Calculated properties

- Cd₃Ga₂O₆ in Cm: GGA-PBEsol lattice parameter a 5.769 Å, cell parameter along the b axis 3.331 Å, c lattice constant 15.27 Å
- HfNbS4 in P-3m1: r2SCAN+rVV10 DOS within ~0.4 eV of E_F 0.334 states/eV per atom
- LaAuIn in P-62m, Ag replacing Au (AgAu) (next to 6 In and 3 La), 1 in every 9 substituted: GGA-PBEsol lattice parameter a 7.723 Å, c lattice constant 4.272 Å, average of the 9 shortest interatomic distances from the doping site 2.981 Å, ΔV/V (per-atom volumes) 0.158 %
- Si2GeO6 in C2, B substituting for Si, 1 in 8: HSE calculated widest gap in the density of states around E_F 4.982 eV, calculated energy separation between the highest filled and lowest empty states 1.033 eV, total magnetization of the cell 1 Bohr magnetons, largest local magnetic moment (spin contribution) 0.256 Bohr magnetons
- Cd₂ZnSSe₂ in I-4m2, (1 0 0) surface, d_slab = 10.5 Å: DFT-LDA ionization energy 5.76 eV
- MnP-type platinum silicide, (0 1 0) surface, d_slab = 5.4 Å: GGA-PBEsol work function Φ 4.86 eV [expt.: PtSi (Pnma): work function = 5.4 eV (300 K)]
- Sn2Pb2P2BrCl in P2/m: GGA-PBE calculated band-gap energy 0.00 eV
- LuInO₃ in C2/m, (1 0 0) surface, d_slab = 11.7 Å: MACE-MPA-0 (machine-learned potential) surface energy γ 0.93 J/m2
- ZrTiSi₂ in P2₁/m: r²SCAN (remark: doubtful: it includes the strain energy of another functional's geometry) ΔE_f -0.86 eV per atom
- zinc-blende aluminum phosphide in F-43m, (1 1 0) surface, d_slab = 13.5 Å: HSE ionization energy 6.18 eV
- Al₂NP in R-3m, (11-20) surface, d_slab = 9.4 Å: GGA-PBEsol work function Φ 4.67 eV
- GST124 (GeSb₂Te₄), sheet: HSE06@PBE (remark: doubtful: the step to a band edge, which was taken from another method's bands, may not hold here) ionization energy 4.72 eV
- WVS2Se2 in P-6m2: PBE+D3(BJ) lattice parameter a 3.206 Å, c lattice constant 12.30 Å
- MgCuAs in P4/nmm: GGA-PBE lattice parameter a 4.010 Å, c lattice constant 6.320 Å [expt.: a = 3.95, c = 6.22 Å (Cu2Sb type)]
- La₂SO₆ in C2/c, (0 0 1) surface, d_slab = 4.0 Å: GGA-PBE electron affinity (EA) 0.35 eV
- Ag₃Al₄ in R3m, (11-20) surface, d_slab = 4.4 Å: GGA-PBE calculated band-gap energy 0.00 eV
- CsYHgSe₃ in Cmcm, (1 1 0) surface, d_slab = 4.1 Å: r²SCAN (remark: doubtful) calculated band-gap energy 2.24 eV [expt.: bulk CsYHgSe3 (Cmcm): band gap = 2.54 eV (single crystal, (001) face, single-crystal optical absorption)]
- TaWN₂ in P3m1: DFT-LDA DOS within ~0.2 eV of E_F 0.739 states/eV per atom, ⟨v_F⟩ 2.819 10⁵ m/s
- CoNiCu in Imm2: GGA-PBEsol lattice parameter a 2.465 Å, cell parameter along the b axis 3.528 Å, c lattice constant 7.427 Å, crystallographic density D_x 9.316 g/cm3, mean nearest-neighbor separation 2.455 Å, smallest interatomic separation 2.455 Å
- aluminium chloride (AlCl₃) in C2/m, sheet, 2-layer stack: r2SCAN+rVV10 electron affinity (EA) 2.17 eV
- Cu₂InGaO₄ in C2/m, neutral Cu vacancy (VCu), 32-atom supercell: GGA-PBEsol calculated widest gap in the density of states around E_F 0.704 eV, calculated energy separation between the highest filled and lowest empty states 0.000 eV
- InGaSb2 in P3m1: r2SCAN+rVV10 (remark: doubtful: it includes the strain energy of another functional's geometry) ΔE_f -0.15 eV per atom
- Al1 B4 Ga1 N6 in Pm, No. 6, Zn substitutional on B (site 1 of 4), on 1 of 8 sublattice sites: r²SCAN total magnetization of the cell 0.961 Bohr magnetons, largest local magnetic moment (spin contribution) 0.249 Bohr magnetons
- WRu₃ in P6₃/mmc, (0001) surface, d_slab = 8.6 Å: WC calculated band-gap energy 0.00 eV